Computed values

Pt₂GeCO₂(0 1 0) surface in Pc, 16.2 Å film; GGA-PBEsol; calculated band gap 0.00 eV
PdTaNbS₆ in Cm, free-standing 2D crystal, 1 layer; r²SCAN+D3(BJ); cleavage energy 0.43 J/m2
SrAlSi in P-6m2, Sb atom occupying a Si lattice site, 1 in 8; SCAN (remark: doubtful: it includes the strain energy of another functional's geometry); substitution energy 0.09 eV
CsRb₂Sn₃Br₉ in P-3m1; SevenNet-0 (machine-learned potential); volume 40.4 Å³/atom
NbSiC₂(10-10) surface in P6₃mc, 8.2 Å film; MACE-MPA-0 (machine-learned potential); surface energy 1.54 J/m2
Mo6CoNiB6 in C2/m; MACE-MPA-0 (machine-learned potential); transverse speed of sound in a polycrystal 4.492 km/s; elastic Debye temperature 686.2 K
TiWTe₈(1 1 0) surface in P422, 9.1 Å film; GGA-PBEsol; work function 4.01 eV
InGaZnO₄ (IGZO) in R3m; HSE; calculated smallest direct gap 2.958 eV [expt.: InGaZnO4 (R-3m): band gap 3.27 eV (powder, optical gap)]
Ta₂WMo₂ in C2/m; EAM (force field); lowest optical phonon at the zone centre (negative if imaginary) 90.58 cm⁻¹
ordered Ta₀.₅Nb₀.₅S₂ in P6₃/mmc; rev-vdW-DF2; density of states within about 0.4 eV of the Fermi level 0.544 states/eV per atom
TaIrSi2 in Pmn21, (100) surface, 10.3 Å film; GGA-PBE; density of states within about 0.2 eV of the Fermi level 0.448 states/eV per atom
α-aluminum oxide(0001) surface, 4.3 Å film; GGA-PBE; ionization potential 5.53 eV
Sb₂S₃ (antimony sulfide), free-standing 2D crystal, under -0.5% of biaxial strain in its plane; GGA-PBEsol; lattice constant a 3.844 Å; height between the outermost atoms 6.499 Å
ordered CdS₀.₄Se₀.₂Te₀.₄ in Cm, Cl atom occupying a S lattice site (site 2 of 2), 1 in 6; PET-OMat-S (machine-learned potential); substitution energy -0.27 eV
Co₄Al₃Fe in Im-3m, neutral Co vacancy, 32-atom cell, from the pure elements; GGA-PBE; formation energy 1.38 eV
Cd₃Hg₃Se₂STe₃ in Cm; GGA-PBEsol; bulk modulus 46 GPa
AgCrTe₂ in R3m, neutral interstitial C, 28-atom cell; DFT-LDA; calculated gap between filled and empty levels 0.038 eV
ScGe₂SbSe₅ in P3m1, free-standing 2D crystal, 1 layer; rev-vdW-DF2 (remark: doubtful); electron affinity 4.34 eV
L10 MnGa(1 1 0) surface, 7.7 Å film; GGA-PBE; work function 4.47 eV
Ga₂AlAs₂Sb in P3m1, Si atom occupying an As lattice site (next to 3 Al and 1 Ga), 1 in 8; r²SCAN; substitution energy 1.66 eV
ordered Al₀.₄In₀.₂Ga₀.₄Sb in C2; PBE+D3(BJ); hole mass (harmonic mean over directions) 0.090 m_e
InGaSe2 in R3m, sheet, 2 layers; PBEsol+D3(BJ); calculated band gap 0.91 eV
B2 ruthenium aluminide; GGA-PBEsol; lattice constant a 2.975 Å [expt.: a = 2.992 Å (quoted from Fleischer et al.)]
GeSb₂SeTe₃ in R3m, neutral Se vacancy, under -1.5% of biaxial strain in the (0001) plane (on the ordered crystal's own axes), 28-atom cell, from the pure elements; DFT-LDA (remark: doubtful: it includes the strain energy of another functional's geometry); formation energy 1.69 eV